{"formula": "Ba2SiS4", "sg": "Ama2", "case": "on the lattice of Sr2SiS4", "xc": "r2SCAN", "mean distance to the nearest neighbour [Å]": 2.338, "mean distance from the Ba site to its first shell of neighbours [Å]": 3.087}
{"formula": "As5 S3 Sb1 Se6", "sg": "#8", "case": "[100] axis strained uniaxially by +3%", "xc": "LMBJ", "calculated band gap [eV]": 0.9}
{"formula": "C₁₄H₄S₁₂", "sg": "#2", "case": "pressurized to 2 GPa", "xc": "HSE06+D3(BJ)", "calculated band gap [eV]": 1.7}
{"formula": "Ni1 O4 Sr3", "sg": "#221", "xc": "HSE06", "remark": "not the ground state", "energy of formation [eV per atom]": -2.2}
{"formula": "Ba2 Nb1 O6 Tl1", "sg": "#148", "xc": "r2SCAN", "energy of formation [eV per atom]": -2.7}
{"formula": "Rh7Ag", "sg": "Fm-3m", "case": "-1.2% biaxial strain in the (001) plane", "xc": "r2SCAN", "density [g/cm³]": 12.32, "mean distance to the nearest neighbour [Å]": 2.679, "shortest distance from Rh to its first shell of neighbours [Å]": 2.679, "longest distance from Rh to its first shell of neighbours [Å]": 2.714, "strain normal to the (001) plane [%]": 1.322}
{"formula": "Cr1 Hf3 N4", "sg": "#166", "xc": "PBEsol+DMFT", "largest lasting moment of a d shell in the paramagnet [μB]": 1.800, "largest instantaneous moment of a d shell [μB]": 2.361}
{"formula": "Al2 C1 Cd1", "sg": "#194", "xc": "r2SCAN", "density of states within about 0.2 eV of the Fermi level [states/eV per atom]": 0.283}
{"formula": "Cl6 Ge1 In2", "sg": "#164", "xc": "DD-RSH-CAM", "calculated smallest direct gap [eV]": 3.566}
{"formula": "Au4 Ti1", "sg": "#87", "case": "[100] axis strained by +1.5%, remaining dimensions unchanged", "xc": "r2SCAN", "mean distance to the nearest neighbour [Å]": 2.815, "shortest distance from Ti to its first shell of neighbours [Å]": 2.846, "longest distance from Ti to its first shell of neighbours [Å]": 2.946}
{"formula": "1T-PtSe₂", "sg": "#164", "case": "[112̄0] axis strained uniaxially by +1%", "xc": "M06-SX", "density of states within about 0.2 eV of the Fermi level [states/eV per atom]": 0.044}
{"formula": "In2TeSe", "sg": "P3m1", "case": "P3m1 order with 17% unlike pairs", "xc": "rev-vdW-DF2", "volume [Å³ per atom]": 33}
{"formula": "brownmillerite-type Ca₂Al₂O₅", "case": "pressurized to 8 GPa", "xc": "SevenNet-0 (machine-learned potential)", "volume [Å³ per atom]": 11}
{"formula": "Hf1 O9 Pb3 Ti2", "sg": "#6", "xc": "PBEsol", "remark": "doubtful", "hole mass (harmonic mean over directions) [m_e]": 0.505}
{"formula": "AgInTe2", "sg": "Pmc21", "xc": "evGW0@r²SCAN", "onset of strong absorption (10 per μm) [eV]": 2.045, "reflectance at 589 nm [%]": 29.28, "refractive index at 589 nm": 3.268, "extinction coefficient at 589 nm": 0.517, "refractive index at 193 nm": 1.483, "extinction coefficient at 193 nm": 2.046, "lab value": "AgInTe2 (chalcopyrite, I-42d): refractive index 3.4"}
{"formula": "Al6 Nb1 W1", "sg": "#12", "xc": "PBEsol", "density of states within about 0.2 eV of the Fermi level [states/eV per atom]": 0.431}
{"formula": "Mn1 Pd8", "sg": "#139", "xc": "MACE-MPA-0 (machine-learned potential)", "remark": "without LO-TO splitting", "top optical phonon [cm⁻¹]": 190}
{"formula": "Sc2Co2Ge3", "sg": "Cmcm", "xc": "PET-OMat-S (machine-learned potential)", "shear modulus (Hill average) [GPa]": 65.90, "Young's modulus (Hill average) [GPa]": 167.1, "Poisson's ratio (Hill average)": 0.268, "longitudinal speed of sound in a polycrystal [km/s]": 5.716, "transverse speed of sound in a polycrystal [km/s]": 3.218, "elastic Debye temperature [K]": 424.2}
{"formula": "Ag2 I6 Mn1", "sg": "#225", "xc": "PBEsol", "lowest optical phonon at the zone centre (negative if imaginary) [cm⁻¹]": -90.30}
{"formula": "Cu2 Mg1 Pd3", "sg": "#164", "case": "under biaxial strain of +3% in the (101̄0) plane", "xc": "r2SCAN", "reflectance at 589 nm [%]": 61.19, "refractive index at 589 nm": 2.315, "extinction coefficient at 589 nm": 3.587, "refractive index at 193 nm": 0.999, "extinction coefficient at 193 nm": 1.403}
{"formula": "Ag2 Mn1 O6 Se1", "sg": "#146", "xc": "LAK", "mean electron mass [electron masses]": 0.50}
{"formula": "FeCoPd2", "sg": "P3m1", "xc": "SevenNet-l3i5 (machine-learned potential)", "elastic constant C11 [GPa]": 287.7, "elastic constant C12 [GPa]": 187.8, "elastic constant C13 [GPa]": 80.86, "elastic constant C33 [GPa]": 269.1, "elastic constant C44 [GPa]": -39.50}
{"formula": "C4 Hf1 P1 Zr4", "sg": "#139", "xc": "LDA", "remark": "doubtful: it includes the strain energy of another functional's geometry", "energy of formation [eV per atom]": -1.0}
{"formula": "C₃₀H₁₂O₄", "sg": "#2", "case": "pressurized to 8 GPa", "xc": "HSE06+D3", "lattice constant a [Å]": 8.320, "lattice constant b [Å]": 8.901, "lattice constant c [Å]": 11.00, "density [g/cm³]": 2.069, "mean distance to the nearest neighbour [Å]": 1.205, "shortest distance from H to its first shell of neighbours [Å]": 1.070, "lab value": "C30H12O4 (P-1): a = 9.009, b = 9.437, c = 12.056 Å (single crystal, 298 K, synchrotron single-crystal X-ray diffraction, on the paper's own axes)"}
{"formula": "Nb1 Se4 Te2 V2", "sg": "#156", "case": "ISPIN = 1", "xc": "LDA", "remark": "doubtful: it includes the strain energy of another functional's geometry", "energy relative to the ferromagnetic start [meV per V atom]": -2.72}
{"formula": "cinnabar-type HgSe", "case": "sheared by +1.2% between the [112̄0] and [11̄00] axes", "xc": "HSE06+D3(BJ)", "mean electron mass [electron masses]": 0.47, "lab value": "unstrained HgSe (zinc blende, F-43m): electron mass 0.03 m_e"}
{"formula": "Bi1 Sb1 Sc2 Ti2", "sg": "#107", "xc": "LDA", "density of states within about 0.2 eV of the Fermi level [states/eV per atom]": 1.202}
{"formula": "ordered Mg₀.₅Zn₀.₅S₀.₅Se₀.₅", "sg": "#160", "xc": "r2SCAN", "mean electron mass [electron masses]": 0.21}
{"formula": "LaNiO2", "sg": "P4/mmm", "case": "+2.4% uniaxial strain along [001]", "xc": "PBEsol", "net moment [μB per atom]": 0.0}
{"formula": "IrO2", "sg": "P42/mnm", "case": "+6.75% shear strain between [110] and [001]", "xc": "PBEsol", "density of states within about 0.2 eV of the Fermi level [states/eV per atom]": 0.486, "energy relative to the unstrained cell [meV/atom]": 16.76, "shear stress [GPa]": 7.475}
{"formula": "Co1 Ti1 V2", "sg": "#71", "xc": "MACE-MPA-0 (machine-learned potential)", "shear modulus (Hill average) [GPa]": 50.37, "Young's modulus (Hill average) [GPa]": 137.0, "Poisson's ratio (Hill average)": 0.360, "longitudinal speed of sound in a polycrystal [km/s]": 5.955, "transverse speed of sound in a polycrystal [km/s]": 2.785, "elastic Debye temperature [K]": 393.6}
{"formula": "hexagonal WO₃", "sg": "#191", "case": "under biaxial strain of +1% in the (112̄0) plane", "xc": "PBEsol", "remark": "doubtful", "hole mass (harmonic mean over directions) [m_e]": 1.878}